crystal	space group	system	method	remark	result	measured
CuHfSc	I4mm	-	PET-MAD-S 1.6 (machine-learned potential)	-	cell volume per atom 18.9 Å^3/atom	-
Ga3BP4	P-4m2	+2.25% biaxial strain in the (001) plane, other dimensions held	LDA	-	wavenumber of the lowest-lying optical phonon at the Brillouin zone centre (negative if imaginary) 89.21 cm-1	-
Heusler Rh2CuSn	Fm-3m	-	rSCAN	doubtful: it includes the strain energy of another functional's geometry	ΔE_f -0.37 eV atom⁻¹	-
Au6Nb2Ta	R-3m	at 4 GPa	OFR2	-	average DOS within approximately ±0.2 eV of the Fermi level 0.282 states/eV per atom	-
MnNi3S4	P-43m	-1.5% biaxial strain in the (110) plane	PBEsol	-	cell volume per atom 16.0 Å^3/atom	-
BaS2Sn	Pm	-	HSEsol	-	calculated minimum direct energy gap 1.245 eV	BaS2Sn (monoclinic, P21/c): band gap = 2.4 eV
HfMgO6Sc2	R-3	-	PBEsol	-	long-wavelength refractive index n_∞ averaged over polarisation directions 2.036; birefringence Δn (n_e − n_o) -0.349	-
Ga2PtRu	P4/mmm	-	vdW-DF3-opt1	-	cell volume per atom 14.0 Å^3/atom	-
CdSe	Cmc21	-	GW (G0W0 from r²SCAN)	-	calculated bandgap 1.62 eV	CdSe (hexagonal (α)): band gap = 1.7 eV (direct)
SrPtGe3	Fmm2	-	r2SCAN	-	cell volume per atom 20.6 Å^3/atom	-
β-InSe	-	+2% [1-100] uniaxial strain	r²SCAN+D3(BJ)	-	strain energy per atom 2.187 meV atom⁻¹; longitudinal stress in uniaxial tension (+) or compression (−) 1.177 GPa	-
C49 Si2Zr	-	+3% [100] uniaxial strain	r2SCAN	-	cell volume per atom 17.0 Å^3/atom	unstrained Si2Zr (Cmcm): volume = 16.71 Å³/atom (diffraction)
ordered In0.5Ga0.5As0.25P0.75	R3m	-	PET-OMat-S (machine-learned potential)	-	highest zone-center phonon frequency of the computed cell 436.1 cm-1; enthalpy of mixing ΔH_mix from the R-3m end members InGaP2 and InGaAs2 3.226 meV atom⁻¹	-
Al6CaZn	P4/mmm	-	vdW-DF-cx	-	cell volume per atom 19.7 Å^3/atom	-
AuNb2Pt	P4/mmm	at the lattice parameters of Nb2PtNi	HSEsol+SOC	-	calculated bandgap 0.00 eV	-
MnSeF	P3m1	+0.75% shear strain between [11-20] and [1-100]	r2SCAN	-	net magnetic moment μ 1.33 μB per atom	-
H6In2Ra	R3m	-	N12	-	average high-frequency dielectric constant 3.814; long-wavelength refractive index n_∞ averaged over polarisation directions 1.953; birefringence Δn (n_e − n_o) -0.114	-
AlCaCo3Zn	P2/m	-	PBEsol	-	bulk modulus 110 GPa	-
ordered MgGe2Te1.5Se1.5	Cm	-	TM	doubtful	electron band mass 0.21 m₀	-
AlAs2In2N	I-4m2	-	PET-OMat-S (machine-learned potential)	-	bulk modulus 70 GPa	-
LuO2ScY6	Fm-3m	-	MACE-MPA-0 (machine-learned potential)	-	wavenumber of the lowest-lying optical phonon at the Brillouin zone centre (negative if imaginary) 34.78 cm-1	-
A15 GeNb3	-	+1.5% [001] uniaxial strain	PBEsol	doubtful	strain energy per atom -0.795 meV atom⁻¹	-
O2SrZn	R-3m	-	TASK	-	orientationally averaged effective hole mass (harmonic average) 1.464 m₀	-
BeHg4S3Te2	R3m	-	PET-MAD-S 1.6 (machine-learned potential)	-	ΔE_f -0.24 eV atom⁻¹	-